When rock-salt PbTe is calculated with SevenNet-l3i5 (machine-learned potential), the volume is 35.4 Å³ per atom. Experimentally, PbTe (Fm-3m) has a volume of 33.61 Å³/atom (298 K, diffraction). When Sc2NbVO8 [Amm2] is calculated with MACE-MPA-0 (machine-learned potential), the volume is 14.1 Å³ per atom. We ran r2SCAN on Zr3Ti3GaBi2 [#189] and found that its volume is 20.7 Å³ per atom. We ran LDA on BaCaScTaO6 [#216] and found that its volume is 12.9 Å³ per atom. We ran r²SCAN+D3(BJ) on Sr2MgS3 [#164] and found that its volume is 23.6 Å³ per atom. We ran r2SCAN on AlGaNb2O8 [#2] and found that its volume is 10.3 Å³ per atom. When PdNi5Te4Se4 [#44] is calculated with PBEsol, the volume is 19.5 Å³ per atom. We ran PBEsol on Sr2BiI [R-3m] and found that its volume is 39.5 Å³ per atom. We ran rSCAN on BaSr2CaO4 [P4/mmm] and found that its volume is 17.6 Å³ per atom. We ran PET-MAD-S 1.6 (machine-learned potential) on Ba3SrAu4Sn2 [#5] and found that its volume is 29.7 Å³ per atom. We ran r2SCAN on MoCoGe [#62] and found that its volume is 13.2 Å³ per atom. We ran PET-MAD-S 1.6 (machine-learned potential) on LaYLu4N6 [#5] and found that its volume is 14.2 Å³ per atom. When NaO [#194] is calculated with MACE-MPA-0 (machine-learned potential), the volume is 13.3 Å³ per atom. Experimentally, NaO (P-62m) has a volume of 12.48 Å³/atom (diffraction). We ran PET-OMat-S (machine-learned potential) on GaAlSe3 [#9] and found that its volume is 26.1 Å³ per atom. We ran HSE12s on Ti2NbGe [#11] and found that its volume is 16.2 Å³ per atom. We ran SevenNet-0 (machine-learned potential) on ZnVO3 [Pnma] and found that its volume is 10.2 Å³ per atom. When Mo2RuNi [I4/mmm] is calculated with PBEsol, the volume is 13.5 Å³ per atom. We ran PET-OMAD-S (machine-learned potential) on InSbSe3 [#62] and found that its volume is 26.4 Å³ per atom. When gamma-CuI is calculated with r2SCAN, the volume is 27.3 Å³ per atom. In the lab, it shows a volume of 29.08 Å³/atom (diffraction). When Ag3AuAl2 [#38] is calculated with r2SCAN, the volume is 16.4 Å³ per atom. When CaCo4In6 [I-42m] is calculated with r2SCAN, the volume is 19.9 Å³ per atom. We ran PET-MAD-S 1.6 (machine-learned potential) on BeCd3TeSe3 [#160] and found that its volume is 26.9 Å³ per atom. We ran vdW-DF on AlInCu [Ima2] and found that its volume is 19.0 Å³ per atom. We ran r²SCAN+SOC on Y3CuAl3Si2 [P-62m] and found that its volume is 19.2 Å³ per atom. We ran PBEsol on PbSiGe2 [#38] and found that its volume is 25.9 Å³ per atom. When Ta2O5 [#12] is calculated with r2SCAN (remark: doubtful: it relaxed to a cell whose proportions differ from the given one's by over 8%), the volume is 17.5 Å³ per atom. Measurements on Ta2O5 (Pmmm) find a volume of 12.73 Å³/atom (diffraction). When Ca3CuN2S [#123] is calculated with r2SCAN, the volume is 17.9 Å³ per atom. When Pt5Pd3 [#123] is calculated with PBEsol, the volume is 14.8 Å³ per atom. We ran HSE06 on Fr2VOF5 [I4mm] and found that its volume is 22.4 Å³ per atom. When TaNb [R-3m] is calculated with MACE-MPA-0 (machine-learned potential), the volume is 18.7 Å³ per atom. When Zr4CuGa [I422] is calculated with SevenNet-0 (machine-learned potential), the volume is 20.0 Å³ per atom. We ran rev-vdW-DF2 on Ti4Ta3NbTe4 [#107] and found that its volume is 21.0 Å³ per atom.